[PET-OMat-S (machine-learned potential)] titanium molybdenum chromium boride TiMo2CrB4 (space group Amm2), biaxially strained by +1% in the (100) plane: cell volume per atom = 10 Å³ per atom
[DFT (PBEsol)] Ba3HfTi2O9 (space group Cm), -2.25% biaxial strain in the (001) plane: cell volume per atom = 13 Å³ per atom
[DFT (PBEsol)] Sn2SSe (space group P3m1): cell volume per atom = 26 Å³ per atom
[SevenNet-0 (machine-learned potential)] molybdenum tungsten aluminum nitride MoWAl2N4 (space group P3m1): cell volume per atom = 12 Å³ per atom
[DFT (r2SCAN)] intermetallic Au2CuSn3 (space group P6_3/mmc), biaxially strained by -0.75% in the (0001) plane: cell volume per atom = 21 Å³ per atom
[PBE+D3] gallium aluminum antimonide GaAlSb2 (space group R3m), biaxially strained by +1% in the (0001) plane: cell volume per atom = 30 Å³ per atom
[DFT (PBEsol)] strontium nickel oxide SrNiO2 (space group Cmcm), ferromagnetically ordered: cell volume per atom = 14 Å³ per atom; vs measured: SrNiO2 (Cmcm): volume 14.34 Å³/atom (diffraction)
[PET-MAD-S 1.6 (machine-learned potential)] Mg4SSe3 (space group Cm): cell volume per atom = 25 Å³ per atom
[DFT (PBE)] rhombohedral BaTiO3 (space group R3m), biaxially strained by +1% in the (0001) plane: cell volume per atom = 14 Å³ per atom; vs measured: unstrained BaTiO3 (R3m): volume 12.85 Å³/atom (diffraction)
[PET-OMat-S (machine-learned potential)] NiAs-type MoN: cell volume per atom = 10 Å³ per atom; vs measured: MoN (P63mc): volume 10.01 Å³/atom (diffraction)
[DFT (PBEsol)] chalcopyrite LiGaTe2: cell volume per atom = 29 Å³ per atom
[DFT (PBE)] fluorite-type CoSi2 (space group Fm-3m), +3% strain applied along the [110] axis: cell volume per atom = 13 Å³ per atom; vs measured: unstrained CoSi2 (Fm-3m): volume 12.87 Å³/atom (diffraction)
[MACE-MPA-0 (machine-learned potential)] CaSrTi2O6 (space group Pmm2): cell volume per atom = 12 Å³ per atom
[PBE+D3(BJ)] Na2Sb2TeSe3 (space group Pm), -3% biaxial strain in the (001) plane: cell volume per atom = 26 Å³ per atom
[SevenNet-l3i5 (machine-learned potential)] barium lead zirconium oxide BaPbZr2O6 (space group Cm), biaxially strained by -1.5% in the (100) plane: cell volume per atom = 15 Å³ per atom
[DFT (PBEsol)] cesium sodium cobalt fluoride Cs2NaCoF6 (space group Fm-3m), -1.5% strain applied along the [111] axis: cell volume per atom = 16 Å³ per atom
[DFT (PBEsol)] iron antimonide FeSb (space group Cmcm), biaxially strained by -1.6% in the (001) plane: cell volume per atom = 16 Å³ per atom
[rigid-ion Morse (force field)] GeZr2O6 (space group C222): cell volume per atom = 24 Å³ per atom
[DFT (PBE)] m-HfO2, +1.5% strain applied along the [010] axis: cell volume per atom = 12 Å³ per atom; vs measured: unstrained HfO2 (P21/c): volume 11.53 Å³/atom (diffraction)
[DFT (PBEsol)] Sn2SiGeO8 (space group Cmmm), at 8 GPa: cell volume per atom = 10 Å³ per atom
[optB88-vdW] 1T-HfSe2, biaxially strained by +0.8% in the (0001) plane: cell volume per atom = 26 Å³ per atom
[GFN1-xTB (tight binding)] indium aluminum phosphide InAl3P4 (space group Amm2): cell volume per atom = 23 Å³ per atom
[DFT (PBE)] WTeMo2O12 (space group I4mm), +2% biaxial strain in the (001) plane: cell volume per atom = 15 Å³ per atom
[DFT (PBE)] FeBC (space group P-6m2): cell volume per atom = 8 Å³ per atom